Computed values

[PBE0@PBE] β-gallium(III) oxide [C2/m], (100) slab, 11.9 Å thick film: theoretical smallest direct gap = 4.726 eV [lab value: bulk Ga2O3 (β, C2/m): smallest direct gap = 4.9 eV (ARPES)]
[PBE] CuPt-ordered In0.5Ga0.5Sb: volume = 33.3 Å³/atom
[HSE06@PBE] AsB2Sb [R3m], (11-20) slab, 7.2 Å thick film: electron affinity = 4.21 eV
[HSE06@PBE] monoclinic GaAlO3 [C2/m], (001) surface, 11.1 Å film: electron affinity = 4.33 eV
[PBE0@PBE] ZnO [F-43m]: theoretical band gap = 3.16 eV [lab value: band gap = 3.27 eV (zinc blende)]
[PBEsol] TlInS2-III [P63/mmc]: lattice constant a = 3.826 Å, lattice constant c = 14.64 Å, density = 6.860 g/cm³, mean distance to the nearest neighbour = 2.761 Å, shortest distance between two atoms = 2.637 Å [lab value: a = 3.83, c = 14.88 Å (X-ray diffraction)]
[PBE] Cd2SeTe [P-4m2], neutral Se vacancy, 32-atom cell, from the pure elements: formation energy = 2.54 eV
[r2SCAN] zincblende tin carbide [F-43m]: volume = 16.1 Å³/atom
[PBEsol] CaO6Zn5 [P3m1], neutral O monovacancy (site 2 of 6), 36-atom cell, chemical potentials of the pure elements: formation energy = 3.95 eV
[PET-MAD-S 1.6 (machine-learned potential)] In2Al4Ga2As5N3 [Pm]: volume = 18.7 Å³/atom
[PBEsol] AsKMn [P4/nmm]: density of states within about 0.4 eV of the Fermi level = 0.159 states/eV per atom, largest spin moment on one atom = 3.508 μB [lab value: ordered moment = 4.03 μB (powder, for Mn, 14 K, neutron diffraction)]
[PBEsol] NiPdSi2 [Pmn21], (100) slab, 5.1 Å thick film: work function = 4.57 eV
[AM05] Bi2MnAlO6 [R3]: largest spin moment on one atom = 3.564 μB
[HSE06] O3-NaCoO2 [R-3m], (11-20) surface, 5.8 Å film: theoretical band gap = 2.64 eV
[PBEsol] GeN8Si4Zr [Pm]: volume = 11.9 Å³/atom
[HSE06] InLi2O4Sc [I-4m2], (100) slab, 8.5 Å thick film: ionization potential = 6.09 eV